Computed values

Q: What does r²SCAN+rVV10 give for PdAu2Cl4 (I4/m)?
A: The volume per atom is 26.8 Å^3/atom.

Task: estimate the r²SCAN+rVV10 result for IrSeBr (F-43m).
Answer: volume per atom 24.2 Å^3/atom

Task: estimate the PBEsol result for LiBeSi (P63/mmc).
Answer: volume per atom 12.3 Å^3/atom

Q: What does r²SCAN+rVV10 give for chromium selenide bromide (P42/mmc)?
A: The volume per atom is 22.9 Å^3/atom.

Q: What does r²SCAN+rVV10 give for lithium gallium hydride (P-43m)?
A: The volume per atom is 10.9 Å^3/atom.

Q: What does HSE06 give for Ra2SrF6 (P-62m)?
A: The volume per atom is 17.8 Å^3/atom.

Q: What does r²SCAN give for Zr5Sn (Cmmm)?
A: The volume per atom is 22.7 Å^3/atom.

Q: What does r²SCAN give for K2HgP2O7 (C2/c)?
A: The volume per atom is 14.2 Å^3/atom.

Task: estimate the r²SCAN result for CaMgPd2 (Fm-3m).
Answer: volume per atom 18.6 Å^3/atom

Task: estimate the r²SCAN+rVV10 result for lutetium monotelluride (P63/mmc).
Answer: volume per atom 26.9 Å^3/atom
As measured, LuTe (Fm-3m) has a volume of 26.48 Å³/atom (diffraction).

Task: estimate the r²SCAN+rVV10 result for Bi2InSe4I (R3m).
Answer: volume per atom 31.4 Å^3/atom

Task: estimate the r²SCAN result for CrP3 (Pnma) (without spin polarization).
Answer: volume per atom 14.4 Å^3/atom

Task: estimate the HSE06+D3 result for LiTlSe (Pnma).
Answer: volume per atom 21.4 Å^3/atom

Q: What does r²SCAN give for CoBeAl (I4mm)?
A: The volume per atom is 10.4 Å^3/atom.

Q: What does r²SCAN+rVV10 give for CaAl2Si2-type BaCd2As2 (P-3m1)?
A: The volume per atom is 27.2 Å^3/atom.

Task: estimate the r²SCAN result for LiTi2Co (Fm-3m).
Answer: volume per atom 13.5 Å^3/atom